r²SCAN predicts that TiV2N in P4/nmm, no. 129 has a calculated band-gap energy of 0.00 eV.
HSE06 predicts that Rb3TbHo2O6 in C2/m (remark: 4f levels left out) has a calculated band-gap energy of 5.08 eV.
r2SCAN+rVV10 predicts that RbBBr3 in Pnnm, no. 58 has a calculated band-gap energy of 4.47 eV.
r²SCAN gives TaRuAs in P-6m2, no. 187 a calculated band-gap energy of 0.00 eV.
HSE06 gives As8Te9 in R-3m a calculated band-gap energy of 0.00 eV.
HSE06 predicts that AgSe2 in Pnnm, no. 58 has a calculated band-gap energy of 0.00 eV.
HSE06 predicts that AcBeUN3 in P21/m, no. 11 has a calculated band-gap energy of 0.00 eV.
r2SCAN+rVV10 predicts that K2Sm2USe6 in C2/m, no. 12 (remark: 4f levels left out) has a calculated band-gap energy of 0.92 eV.
HSE06 predicts that C16H16N6O8 in C2, no. 5 has a calculated band-gap energy of 4.23 eV.
HSE06 gives Pr5C2Br8 in P-1, no. 2 (remark: 4f levels left out) a calculated band-gap energy of 0.71 eV.
HSE06 gives AgAsSe in P21, no. 4 a calculated band-gap energy of 0.00 eV.
r²SCAN predicts that Ca2Cu2Zn in Immm, no. 71 has a calculated band-gap energy of 0.00 eV.
r2SCAN+U gives In2GaNpCl6 in R3, no. 146 a calculated band-gap energy of 2.74 eV.
r2SCAN+U gives Li5Ni4AlO10 in P1, no. 1 a calculated band-gap energy of 0.67 eV.
HSE06 predicts that Ag2CuPSe4 in I-4, no. 82 has a calculated band-gap energy of 1.28 eV.
HSE06 gives stannite copper cadmium tin selenide in I-42m, no. 121 a calculated band-gap energy of 0.61 eV. Measurements on it find a band gap of 0.89 eV.